Computed values

Crystal	Space group	Case	Functional	Result	measured
CaB2C2	#140	carriers: electrons	a calculation of masses (PBEsol's bands fitted to HSE06's, without spin-orbit coupling)	HSE06 minimum direct CB1–CB2 splitting near the CBM 3.00 eV	-
MgRh6As4	#187	-	r2SCAN	G-modulus 56 GPa; modulus of elasticity 154 GPa	-
Nb2OsSb7	#139	-	r2SCAN	formation energy -0.07 eV atom⁻¹	-
CaMgCo2Ni2	#44	-	r2SCAN	magnetization M 0.65 μ_B/atom	-
CaAgSn	#187	-	r2SCAN	magnetization M 0.00 μ_B/atom	-
Li7Cd4In2P7	#8	-	r2SCAN	magnetization M 0.00 μ_B/atom	-
RbLaHf2O6	P4/mmm	-	an optimally tuned hybrid (PBE-based)	SR exact-exchange weight from optimal tuning 27.0 %; spread of the Wannier function used for tuning 1.40 Å²	-
PaZrN2	#62	-	r2SCAN	theoretical band gap 0.00 eV	-
Cs5Cu4O9	#71	pH: 7	a Pourbaix diagram (r2SCAN, with tabulated energies of ions and oxides)	ΔG_pbx (pH 7, 1.23 V) 0.45 eV atom⁻¹; mole fraction of constituent elements other than O and H leached or evolved as gas at 1.23 V, pH 7 56 %; volume of oxygen-bearing solid decomposition products relative to the original volume at 1.23 V and pH 7 0.2	-
Au2In2Bi	P63/mmc	-	r2SCAN	atomic volume 24.7 Å³ per atom	-
Cs2GaMoF6	#225	-	r2SCAN+U	magnetization M 0.00 μ_B/atom	-
Ti5O8(SO4)2	I222	-	HSE06	atomic volume 17.3 Å³ per atom	-
SrTa2O6	#123	-	HSE06	theoretical minimum vertical gap between the valence and conduction bands 4.25 eV; mass per unit volume 7.39 g/cc; energy above the convex hull of competing phases 22 meV per atom	SrTa2O6 (orthorhombic, Pnma): band gap 4.4 eV
HfMoO4(TeO3)	#1	-	r2SCAN+D4	atomic volume 16.8 Å³ per atom	-
K3FeO2(O2)	#15	-	r2SCAN+U	mass per unit volume 2.75 g/cc	-
LiMnO2	#14	element: Mn	PBEsol+U+V (U and V by linear response)	highest PBEsol+U+V on-site magnetic moment 3.42 μ_B	-